{"compound": "Ca₂Cu₆P₅", "space_group": "No. 139", "measured": "band gap = 0 eV (a metal, no gap)", "method": "LDA", "calculated bandgap energy [eV]": 0.00}
{"compound": "WMoIr2Co4", "space_group": "Amm2", "method": "PBEsol+DMFT", "calculated bandgap energy [eV]": 0.00}
{"compound": "Pb₂SnS₃", "space_group": "No. 71", "system": "started as Immm", "method": "HISS", "calculated bandgap energy [eV]": 0.53}
{"compound": "InAl₄P₄As", "space_group": "No. 160", "method": "AM05", "calculated bandgap energy [eV]": 1.22}
{"compound": "B₄P₃As", "space_group": "No. 121", "system": "-2% uniaxial strain along [001]", "method": "GW (G0W0@HSE06)", "calculated bandgap energy [eV]": 1.78}
{"compound": "Sc2ZrTiCo4", "space_group": "P4/mmm", "system": "+2.4% biaxial strain in the (100) plane", "method": "PBEsol", "calculated bandgap energy [eV]": 0.00}
{"compound": "Sr₂YFeO₆", "space_group": "No. 225", "method": "PBEsol+DMFT", "calculated bandgap energy [eV]": 1.65}
{"compound": "HfNb₂MoS₈", "space_group": "No. 44", "method": "r2SCAN+D3(BJ)", "calculated bandgap energy [eV]": 0.00}
{"compound": "Cu3Au-type Pt₃Sn", "system": "-2% uniaxial strain along [111]", "method": "HSE06", "calculated bandgap energy [eV]": 0.00}
{"compound": "Ga₂Se₃S₂", "space_group": "No. 8", "method": "r2SCAN+D3(BJ)", "calculated bandgap energy [eV]": 2.19}
{"compound": "Hf₂PdN", "space_group": "No. 63", "system": "+3% uniaxial strain along [100]", "method": "HSE06", "calculated bandgap energy [eV]": 0.00}
{"compound": "calcium orthostannate", "space_group": "No. 139", "measured": "Ca2SnO4 (Pbam): band gap = 5.05 eV", "method": "HSE06", "calculated bandgap energy [eV]": 4.55}
{"compound": "NpS₂", "space_group": "No. 129", "method": "LDA", "calculated bandgap energy [eV]": 0.00}
{"compound": "GaAl2B2As5", "space_group": "R3m", "method": "HSE06", "calculated bandgap energy [eV]": 1.11}
{"compound": "La5Ga4", "space_group": "C2/m", "system": "on the lattice of La5Si4", "method": "PBEsol", "calculated bandgap energy [eV]": 0.00}
{"compound": "TaFeAgO₆", "space_group": "No. 149", "method": "HSE06", "calculated bandgap energy [eV]": 0.00}
{"compound": "AgCu₄Mg₃Zn", "space_group": "No. 42", "method": "optB86b-vdW", "calculated bandgap energy [eV]": 0.00}
{"compound": "CrB₃", "space_group": "No. 166", "method": "HSEsol", "calculated bandgap energy [eV]": 0.00}
{"compound": "Pt₅S₅O₃", "space_group": "No. 8", "method": "HSE06", "calculated bandgap energy [eV]": 0.91}
{"compound": "PbFe₄As₁₀O₂₂", "space_group": "No. 2", "system": "+1% biaxial strain in the (001) plane, other dimensions held", "method": "rVV10", "remark": "not the ground state", "calculated bandgap energy [eV]": 0.21}
{"compound": "Sr3Ga3Ge2TaO14", "space_group": "P321", "system": "+1% biaxial strain in the (0001) plane", "method": "HSE06", "calculated bandgap energy [eV]": 5.32}
{"compound": "K₄MgAsP", "space_group": "No. 160", "method": "HSE06@PBE", "calculated bandgap energy [eV]": 1.07}
{"compound": "Fe₇Si₂O₁₂", "space_group": "No. 15", "method": "vdW-DF-cx", "calculated bandgap energy [eV]": 0.00}
{"compound": "Ga₅Al₃TeSe₇", "space_group": "No. 156", "system": "-1.5% biaxial strain in the (0001) plane", "method": "HSE06+D3", "calculated bandgap energy [eV]": 0.96}